Crystal	Symmetry	Case	observed	Theory	Remark	net spin moment [μB/atom]
PdTaVS6	-	sheet	-	DFT-LDA	-	0.19
hexagonal Al$_3$Co$_2$Sm	P6/mmm, no. 191	+1.5% biaxial strain in the (0001) plane	-	DFT (PBEsol)	-	1.03
tetragonal AlNi$_6$Mn	P4/mmm, no. 123	-	AlNi6Mn (alloy, Pm-3m): saturation moment per atom = 0.4662 μB (vibrating sample magnetometer down to 4.2 K)	DFT (PBE)	-	0.65
tetragonal PtNi	I4$_1$/amd, no. 141	-	PtNi (disordered, Fm-3m): saturation moment per atom = 0.25 μB (disordered, vibrating sample magnetometer)	DFT (PBE)	-	0.54
tetragonal Al$_2$CuCo	P4/mmm, no. 123	-	-	DFT (PBEsol)	-	0.07
tetragonal CuRh$_2$	I4/mcm, no. 140	-	-	DFT-LDA	-	0.01
trigonal ReMoSe$_3$Te	P3m1, no. 156	at 1.5 GPa	-	DFT-LDA	-	0.04
orthorhombic NiCoF$_4$	Cmmm, no. 65	+3.6% biaxial strain in the (001) plane	-	DFT (PBEsol)	-	0.17
rhombohedral Cr$_2$Ti$_2$ZrN$_5$	R3m, no. 160	+3% uniaxial strain along [0001], other dimensions held	-	DFT (PBE)	-	0.46
Ta2V3Si	P63/mmc	-	-	DFT (PBE)	-	0.00
CsFeAs3O9	P-6c2	-	-	PBE+U	-	0.30
monoclinic Zr$_2$VHfS$_8$	C2/m, no. 12	-	-	revPBE	-	0.08
rhombohedral CrAgS$_2$	R3m, no. 160	-1% uniaxial strain along [0001]	-	r2SCAN+rVV10	-	0.75
Ba2Cr2MnO8	C2/m	-	-	r2SCAN meta-GGA	-	0.54
calcite-type FeBO3	R-3c	-	-	HSEsol	not the ground state	1.00
cubic GaMn$_3$N	Pm-3m, no. 221	+1.8% shear strain between [110] and [001]	-	DFT (PBE)	-	0.59
NiS	Fm-3m	-	-	LAK	-	0.00
hexagonal CoAg	P-6m2, no. 187	on the lattice of RhCo	-	SCAN	-	0.85
orthorhombic Hf$_2$FeLiO$_6$	Pmm2, no. 25	at 8 GPa	-	r2SCAN meta-GGA	-	0.50
orthorhombic CuNi$_3$Co$_4$	Pmmm, no. 47	-	-	r2SCAN meta-GGA	-	1.19
cubic ZnMnBe$_4$	F-43m, no. 216	-	-	DFT (PBE)	-	0.45
monoclinic Ti$_3$WO$_8$	C2/m, no. 12	+2% biaxial strain in the (001) plane, other dimensions held	-	DFT (PBEsol)	doubtful: the run may have ended in a false, metastable or unconverged electronic or spin state	0.07
rhombohedral InGdN$_2$	R-3m, no. 166	+3% biaxial strain in the (0001) plane, other dimensions held	-	WC	-	1.75
tetragonal RuTiBa$_2$O$_6$	P4/mmm, no. 123	-0.5% biaxial strain in the (001) plane	-	DFT-LDA	doubtful	0.00
rhombohedral MnSbO$_3$	R3m, no. 160	-	-	revTPSS	-	0.80
tetragonal MnAuAs	P4/nmm, no. 129	on the lattice of CuMnAs	-	r2SCAN+rVV10	-	0.00
monoclinic Co$_5$SbO$_{12}$	C2/m, no. 12	+0.75% shear strain between [010] and [001]	-	PBE+D3(BJ)	-	0.22
orthorhombic BiCoMg$_2$O$_6$	Cmcm, no. 63	-	-	r2SCAN meta-GGA	-	0.00
monoclinic MnCl$_2$	C2/m, no. 12	+1% uniaxial strain along [100]	-	vdW-DF-cx	-	0.00
monoclinic WVNa$_6$O$_8$	P2, no. 3	-	-	DFT (PBEsol)	-	0.06
orthorhombic Ni$_6$Pd$_3$Fe$_2$Mn	Pmm2, no. 25	-	-	r2SCAN meta-GGA	-	1.28
trigonal CoIrNi	P3m1, no. 156	+3% shear strain between [0001] and [11-20]	-	DFT (PBE)	doubtful	0.00